First-principles data

revPBE run on chalcopyrite-type ZnGeP2 (remark: without LO-TO splitting) finished: top optical phonon = 366 cm-1; vs experiment: highest zone-centre phonon 399 cm⁻¹ (optical phonon spectroscopy)
HSEsol run on C15 HfV2 (Fd-3m) finished: elastic constant C33 = 233 GPa, elastic constant C44 = 52.5 GPa, elastic constant C66 = 83.9 GPa; vs experiment: C44 17 GPa (200 K, sound velocity)